* tin silicide SnSi2 (I-4m2), (100) facet, H-terminated 6.2 Å slab: LDA conduction band minimum below the vacuum level 3.75 eV
* Al2NP (R3m), (11-20) surface, 5.2 Å film: PBE conduction band minimum below the vacuum level 4.36 eV
* (10-10)-oriented 4H-carborundum surface, H-terminated 8.1 Å slab: HSE06@PBE conduction band minimum below the vacuum level 1.86 eV
* Cs2SnCl6 (Fm-3m), (111) surface, 11.5 Å film: PBEsol conduction band minimum below the vacuum level 4.37 eV
* muriate of potash (KCl), (001) facet, thickness t = 9.4 Å: r²SCAN conduction band minimum below the vacuum level 0.73 eV; vs lab value: KCl (Fm-3m): electron affinity 0.6 eV (published photoelectric threshold minus luminescence-excitation gap)
* InSb, (110) film, about 9 Å thick, with P for the outermost Sb: PBEsol conduction band minimum below the vacuum level 4.34 eV
* (11-20)-oriented CuPt-type In0.5Ga0.5As surface, thickness t = 6.3 Å: LDA conduction band minimum below the vacuum level 4.79 eV
* (110)-oriented ordered KCl0.5Br0.5 surface (P4/mmm), thickness t = 6.6 Å: PBE conduction band minimum below the vacuum level 1.53 eV
* Ge2SSe, sheet: r²SCAN conduction band minimum below the vacuum level 3.24 eV
* lithium bismuth niobium oxide Li2BiNbO6 (R-3), (11-20) facet, thickness t = 5.3 Å: r²SCAN conduction band minimum below the vacuum level 5.36 eV
* In5P4Sb (R3m), (11-20) surface, 6.4 Å film: PBEsol conduction band minimum below the vacuum level 4.62 eV
* bulk Janus 3R-MoSSe, two-dimensional (2D) nanosheet, 2L: r²SCAN (remark: doubtful) conduction band minimum below the vacuum level 5.03 eV